{"compound": "rubidium tetrachlorocuprate", "space_group": "Cmce", "method": "PBE+D3", "computed E_g [eV]": 0.44}
{"compound": "cattierite (cobalt disulfide)", "observed": "band gap = 0 eV (a metal, no gap)", "method": "HSE06+D3", "computed E_g [eV]": 0.00}
{"compound": "NiTa2O6", "space_group": "P42/mnm", "system": "on the r2SCAN+U structure", "method": "G0W0@r2SCAN", "computed E_g [eV]": 3.96}
{"compound": "aluminum oxychloride", "space_group": "Pmmn", "method": "DFT-r2SCAN", "computed E_g [eV]": 6.57}
{"compound": "double perovskite cesium sodium bismuth chloride", "system": "on the r2SCAN+rVV10 structure", "observed": "optical gap = 3.1 eV (powder, diffuse reflectance)", "method": "QSGW with the vertex", "computed E_g [eV]": 6.38}
{"compound": "LiYbW₂O₈", "space_group": "P2/c", "method": "HSE06, corrected for spin-orbit coupling", "computed E_g [eV]": 4.41}
{"compound": "Cd₁₂Ge₁₇B₈O₅₈", "space_group": "P-4", "observed": "Cd12Ge17B8O58 (phase not stated): band gap = 4.27 eV (powder)", "method": "r2SCAN0", "computed E_g [eV]": 5.10}
{"compound": "europium(III) tungstate", "space_group": "C2/c", "method": "r2SCAN+rVV10", "computed E_g [eV]": 0.69}